Calculated properties

A (110)-oriented surface of Zn4FeSc5 [P4/mmm, no. 123] (slab thickness = 6.8 Å) was studied in DFT (PBEsol), where its net magnetic moment μ equals 0.03 μB/atom.

Within DFT (PBEsol), a (100)-oriented surface of NiCoMn2 [I-4m2, no. 119] (slab thickness = 3.5 Å) is found to have a net magnetic moment μ of 2.58 μB/atom.

Within PBEsol+SOC, a sheet of MnBr2 [P63mc] (1 layer) is found to have a net magnetic moment μ of 1.67 μB/atom.

Within DFT (PBEsol), tetragonal Heusler CoRh2Sb is found to have a net magnetic moment μ of 0.50 μB/atom. In the lab, CoRh2Sb (I4/mmm) shows a saturation moment per atom of 0.65 μB (tetragonal D0_22 Heusler, single crystal, 2 K, magnetometry).

A (100)-oriented surface of NbVO4 [Cmm2, no. 35] (slab thickness = 13.1 Å) was studied in DFT (PBEsol), where its net magnetic moment μ equals 0.27 μB/atom.

Within hybrid DFT (HSE06), GaCoFe [I4mm, no. 107] is found to have a net magnetic moment μ of 1.52 μB/atom.

A slab model of the (10-10) surface of SnFe3 (~9 Å thick, outermost Sn replaced by Ga) was studied in DFT (r2SCAN), where its net magnetic moment μ equals 1.90 μB/atom.

Within DFT (r2SCAN), GdPdCd [P-62m] is found to have a net magnetic moment μ of 2.51 μB/atom. Experiment gives GdPdCd (P-62m) a net moment of 2.43 μB/atom (give or take 0.1, in a field of 5 T, at 4.2 K, by magnetisation measurements).

A (0001)-oriented surface of Ni2Fe7 [P-3m1, no. 164] (slab thickness = 21.9 Å) was studied in DFT (PBEsol), where its net magnetic moment μ equals 2.17 μB/atom.

Within r²SCAN+D3(BJ), a (100)-oriented surface of MoCs2OF5 [I4mm, no. 107] (slab thickness = 12.9 Å) is found to have a net magnetic moment μ of 0.11 μB/atom.

Within rVV10, a sheet of MoTlOI4 [C2] (3 layers) (remark: not the ground state) is found to have a net magnetic moment μ of 0.14 μB/atom.

InVF3 [C2/m, no. 12] was studied in HSEsol, where its net magnetic moment μ equals 0.50 μB/atom.

A (10-10)-oriented surface of wurtzite MnSe (slab thickness = 14.3 Å) was studied in SCAN+rVV10 (remark: not the ground state), where its net magnetic moment μ equals 2.50 μB/atom.

Within hybrid DFT (HSE06), a slab model of the (110) surface of ZnCuTi4 (~10 Å thick, outermost Cu replaced by Ag) is found to have a net magnetic moment μ of 0.41 μB/atom.

A (110) film of Ni4Zn (about 12 Å thick ({210} on the underlying cubic axes), with Pt for the outermost Ni) was studied in BEEF-vdW, where its net magnetic moment μ equals 0.28 μB/atom.

Within LDA (VWN), a slab model of the (001) surface of MoTa4 (~8 Å thick ({100} of the parent cubic lattice), outermost Ta replaced by Zr) (remark: doubtful: a missing or small moment may come from starting with too little spin, or none) is found to have a net magnetic moment μ of 0.00 μB/atom.

Hf3TaMn4 [P4/mmm] was studied in DFT-LDA (remark: doubtful), where its net magnetic moment μ equals 0.00 μB/atom.

Pt2PdCr [P4/mmm, no. 123] was studied in DFT-LDA, where its net magnetic moment μ equals 0.63 μB/atom.

A (100)-oriented surface of CoBaO3 [Cmcm, no. 63] (slab thickness = 5.7 Å) was studied in HSEsol, where its net magnetic moment μ equals 0.60 μB/atom.

AlCuCoRu [F-43m, no. 216] was studied in HISS, where its net magnetic moment μ equals 0.47 μB/atom.

A slab model of the (100) surface of MnMgGe (~8 Å thick, outermost Mg replaced by In) was studied in DFT (PBEsol), where its net magnetic moment μ equals 0.81 μB/atom.

Cd2Pr [P6/mmm, no. 191] was studied in DFT (PBEsol), where its net magnetic moment μ equals 0.87 μB/atom.

BaCuNiF6 [C2] was studied in DFT (r2SCAN), where its net magnetic moment μ equals 0.33 μB/atom.

Within LDA+U, the (0001) surface of FeCuO3 [R-3] (18.2 Å film) (remark: not the ground state) is found to have a net magnetic moment μ of 0.60 μB/atom.

Within hybrid DFT (HSE06), a (100)-oriented surface of GaFe5 [C2/m, no. 12] (slab thickness = 10.3 Å) is found to have a net magnetic moment μ of 2.39 μB/atom.

Mn3Pt [Pm-3m] was studied in DFT (r2SCAN), where its net magnetic moment μ equals 3.06 μB/atom.

NiCrN2 [I-42d, no. 122] was studied in DFT-LDA, where its net magnetic moment μ equals 0.01 μB/atom.

FeMo3Ta2 [R-3m, no. 166] was studied in MS1, where its net magnetic moment μ equals 0.45 μB/atom.

A (10-10)-oriented surface of VCo [P63/mmc, no. 194] (slab thickness = 4.1 Å) was studied in DFT (r2SCAN) (remark: doubtful), where its net magnetic moment μ equals 0.91 μB/atom.

Within DFT (PBEsol), a (100)-oriented surface of Eu2CN2Cl2 [C2/m, no. 12] (slab thickness = 14.2 Å) is found to have a net magnetic moment μ of 2.00 μB/atom.

The (10-10) surface of UIrSn [P-62m] (18.9 Å film) was studied in DFT (PBEsol), where its net magnetic moment μ equals 0.71 μB/atom.

Within DFT (PBEsol), USiS [P4/nmm, no. 129] is found to have a net magnetic moment μ of 0.55 μB/atom.